Computed values

H3OF (Pnma, #62)
functional: r²SCAN+rVV10
volume: 7.3 Å³/atom
measured: volume = 8.03 Å³/atom (diffraction)

lithium hexafluorozirconate (C2/c, #15)
functional: r²SCAN
volume: 10.2 Å³/atom
measured: Li2ZrF6 (P-31m): volume = 11.12 Å³/atom (diffraction)

tin(II) chloride (P63/m, #176)
functional: r²SCAN+rVV10
volume: 27.2 Å³/atom
measured: SnCl2 (Pnma): volume = 26.49 Å³/atom (diffraction)

FeMnBa2O5 (Pma2, #28)
functional: r²SCAN
volume: 14.2 Å³/atom

MnSiO4H2 (P21, #4)
functional: PBE
volume: 13.2 Å³/atom

Ag2ScCrO4 (R-3m)
functional: r²SCAN+U
volume: 12.9 Å³/atom

MnAl2Te4 (Amm2)
functional: r²SCAN
volume: 32.1 Å³/atom

IrPSe (P213, #198)
functional: r²SCAN
volume: 16.5 Å³/atom

Sn2LiTe3 (P-3m1, #164)
functional: r²SCAN
volume: 29.3 Å³/atom

Al2PtOs (P4/mmm, #123)
functional: r²SCAN
volume: 13.7 Å³/atom

In3CuAs2Se2 (Pm, #6)
functional: r²SCAN+rVV10
volume: 26.2 Å³/atom

cesium calcium chloride (P63/mmc, #194)
functional: r²SCAN+rVV10
volume: 31.6 Å³/atom

lithium metaarsenate (R3c, #161), without spin polarization
functional: r²SCAN
volume: 8.5 Å³/atom
measured: LiAsO3 (R-3): volume = 9.48 Å³/atom (diffraction)

WTiB2 (Pmc21, #26)
functional: r²SCAN
volume: 10.2 Å³/atom

NaSbO4H2 (Pnc2, #30)
functional: r²SCAN+rVV10
volume: 9.8 Å³/atom

BiThGeTaO8 (I-4)
functional: r²SCAN
volume: 13.1 Å³/atom